{"formula": "trigonal PtRu2", "sg": "P-3m1", "xc": "MACE-MPA-0 (machine-learned potential)", "volume [Å³/atom]": 15}
{"formula": "zinc-blende BP", "sg": "F-43m", "case": "ε_[001] = +0.8%, uniaxial", "xc": "PBE+D3(BJ)", "volume [Å³/atom]": 11, "measured": "unstrained BP (F-43m): volume = 11.77 Å³/atom (diffraction)"}
{"formula": "monoclinic ZrO2", "sg": "P21/c", "case": "at 12 GPa", "xc": "PET-OMAD-S (machine-learned potential)", "K_0 [GPa]": 180, "measured": "ZrO2 (P21/c) at ambient pressure: bulk modulus = 187 GPa (single crystal, average of single-crystal elastic constants from Brillouin scattering)"}
{"formula": "hexagonal ScAuAl", "sg": "P63mc", "xc": "PET-OMat-S (machine-learned potential)", "remark": "without LO-TO splitting", "maximum zone-center phonon frequency (no LO-TO splitting) [1/cm]": 309}
{"formula": "PtCu3", "sg": "Pm-3m", "case": "-1.2% uniaxial strain along [001]", "xc": "MEAM (force field)", "volume [Å³/atom]": 13}
{"formula": "tetragonal Sn2SbAs", "sg": "P4/mmm", "xc": "GGA-PBEsol", "maximum phonon frequency at Γ (simulation cell) [1/cm]": 153.8}
{"formula": "B2 WMo", "xc": "r²SCAN", "volume [Å³/atom]": 16}
{"formula": "rock-salt TiN", "sg": "Fm-3m", "case": "ε_[111] = -2%, uniaxial", "xc": "GFN1-xTB (tight binding)", "E_strained − E_unstrained [meV/atom]": 2.944, "σ (uniaxial, tension positive) [GPa]": -5.513}
{"formula": "rock-salt BaSe", "case": "biaxially strained by +2% in the (001) plane", "xc": "SevenNet-0+D3(BJ) (machine-learned potential)", "volume [Å³/atom]": 37, "measured": "unstrained BaSe (Fm-3m): volume = 35.94 Å³/atom (diffraction)"}
{"formula": "fluorite-type NbH2", "case": "ε_[001] = +2.4%, uniaxial", "xc": "RPBE", "product of resistivity and electron mean free path in the ab plane [10⁻¹⁶ Ω m²]": 8.544, "(ρλ)_c [10⁻¹⁶ Ω m²]": 7.332}
{"formula": "rock-salt BaS", "sg": "Fm-3m", "case": "biaxially strained by +1.6% in the (001) plane", "xc": "HSE", "theoretical energy band gap [eV]": 3.1, "measured": "unstrained BaS (rock salt, Fm-3m): band gap = 3.8 eV"}
{"formula": "ZrNi2Si2", "sg": "I4/mmm", "xc": "GGA-PBEsol", "K_0 [GPa]": 185}
{"formula": "trigonal IrCuAl", "sg": "P3m1", "xc": "r²SCAN", "direction-averaged ρλ [10⁻¹⁶ Ω m²]": 10.72, "product of resistivity and electron mean free path in the ab plane [10⁻¹⁶ Ω m²]": 9.864, "(ρλ)_c [10⁻¹⁶ Ω m²]": 12.98, "VRH Poisson's ratio": 0.312, "longitudinal sound velocity v_l (polycrystalline) [km s⁻¹]": 5.125, "polycrystalline shear wave velocity [km s⁻¹]": 2.677}
{"formula": "hexagonal close-packed Zn", "xc": "PET-OMAD-S (machine-learned potential)", "volume [Å³/atom]": 14, "measured": "volume = 15.21 Å³/atom (diffraction)"}
{"formula": "tetragonal MgZnTe2", "sg": "P-4m2", "case": "biaxially strained by -3% in the (001) plane", "xc": "GGA-PBEsol", "ε_zz (z normal to the (001) plane) [%]": 3.452}
{"formula": "trigonal CaZn2Sb2", "sg": "P-3m1", "case": "biaxially strained by +2% in the (0001) plane", "xc": "r²SCAN", "E_strained − E_unstrained [meV/atom]": 6.785, "mean biaxial stress (tension positive) [GPa]": 2.020}
{"formula": "zinc-blende InP", "case": "ε_[111] = -2%, uniaxial", "xc": "Vashishta (force field)", "E_strained − E_unstrained [meV/atom]": 2.960, "σ (uniaxial, tension positive) [GPa]": -1.842}
{"formula": "tetragonal GaAl2P3", "sg": "I-4m2", "xc": "PBEsol+D3(BJ)", "volume [Å³/atom]": 20}
{"formula": "zinc-blende MgSe", "xc": "PET-OMAD-S (machine-learned potential)", "enthalpy of formation [eV atom⁻¹]": -1.2, "measured": "MgSe (phase not stated): formation enthalpy = -272.9 kJ/mol"}
{"formula": "α-Ti", "sg": "P63/mmc", "case": "-1.6% biaxial strain in the (0001) plane", "xc": "GFN1-xTB (tight binding)", "remark": "without LO-TO splitting", "maximum zone-center phonon frequency (no LO-TO splitting) [1/cm]": 303}
{"formula": "fcc Zr", "xc": "r²SCAN", "Debye temperature Θ_D from the average sound velocity [K]": 267.2, "measured": "Zr (hexagonal, P63/mmc): Debye temperature = 290 K"}
{"formula": "cubic BN", "sg": "F-43m", "xc": "GGA-PBEsol", "VRH Poisson's ratio": 0.123, "empirical-model Hv [GPa]": 58.85, "longitudinal sound velocity v_l (polycrystalline) [km s⁻¹]": 16.07, "polycrystalline shear wave velocity [km s⁻¹]": 10.54, "Debye temperature Θ_D from the average sound velocity [K]": 1905, "measured": "Poisson's ratio = 0.12 (single crystal, dense-aggregate value from single-crystal elastic constants), Knoop hardness = 4500 kgf/mm² (cubic), longitudinal speed of sound = 16000 m/s (zinc blende, orientational average, inelastic X-ray scattering), transverse speed of sound = 11200 m/s, or 11.2 km/s (zinc blende, orientational average, inelastic X-ray scattering), Debye temperature = 1860 K (calorimetric, T→0 limit from published cryogenic heat capacities)"}
{"formula": "trigonal Pb2CdSTe2", "sg": "P-3m1", "xc": "GGA-PBEsol", "enthalpy of formation [eV atom⁻¹]": -0.4}
{"formula": "Bi-I", "case": "pressure: 4 GPa", "xc": "r²SCAN", "remark": "doubtful", "average DOS within approximately ±0.2 eV of the Fermi level [states/eV per atom]": 0.043}